First-principles data

When CuBiO2 in R-3m (on the lattice of NaBiO2) is calculated with PBE, the avg. Fermi velocity vF is 2.199 10⁵ m/s.
We ran PBEsol on ordered AlP₀.₅As₀.₅ in R3m, No. 160 (biaxially strained by +0.5% in the (0001) plane) and found that its computed minimum direct band gap is 2.100 eV.
When Nb₂Si₃C₅ in R3m, No. 160 (at 4 gigapascals) is calculated with LDA, the density of states N(E) averaged over approximately EF ± 0.2 eV is 0.244 states/eV per atom.
When a freestanding sheet of MoSeTe is calculated with MACE-MPA-0 (machine-learned potential), the wavenumber of the lowest-lying optical phonon at the Brillouin zone centre (negative if imaginary) is 128.4 cm⁻¹.
We ran r2SCANh on ordered WS₀.₇₅Se₁.₂₅ in Pm, No. 6 ([010], [001] shear strain component = +2.4%) and found that its computed minimum direct band gap is 1.809 eV.
When Al3As2Sb in P3m1 is calculated with r2SCAN, the ρ_calc is 3.902 g/cm^3, the average nearest-neighbour interatomic distance is 2.492 Å, the length of lattice vector a is 4.132 Å, the c-axis length is 10.15 Å and the average of the 4 shortest interatomic distances from the Al site is 2.534 Å.
When ordered In₀.₅Ga₀.₅Te in R3m, No. 160 is calculated with r2SCAN+D3(BJ) (remark: doubtful: it includes the strain energy of another functional's geometry), the ΔEf is -0.41 eV per atom.
When half-Heusler GdPtBi is calculated with HSE06, the highest spin moment of any atom is 6.904 Bohr magnetons. Measurements on it find an ordered moment of 7.6 μB (half-Heusler (MgAgAs type), for Gd, 0 K, neutron powder diffraction).
We ran PBEsol on ordered PdSi₀.₅Ge₀.₅ in Pmc2₁, No. 26 and found that its average volume per atom is 15.2 A^3/atom.
When Cs2CdSeSO6 in R3m is calculated with r2SCAN, the average volume per atom is 18.3 A^3/atom.
We ran PBEsol on alpha-Sn in Fd-3m and found that its density of states N(E) averaged over approximately EF ± 0.2 eV is 0.068 states/eV per atom, its Hill shear modulus is 22.11 GPa, its modulus of elasticity (Hill average) is 56.49 GPa, its c11 is 62.90 GPa, its c12 is 32.01 GPa and its c44 is 28.13 GPa. As measured, it has a C11 of 69 GPa (semiconducting form), a C12 of 29.3 GPa (gray tin) and a C44 of 36.2 GPa (semiconducting form). As measured, Sn (I41/amd) has a shear modulus of 18 GPa (cast). As measured, Sn (β (tetragonal), I41/amd) has a Young's modulus of 44 GPa.
When perovskite KNiF₃ is calculated with RPBE, the ΔEf is -2.37 eV per atom.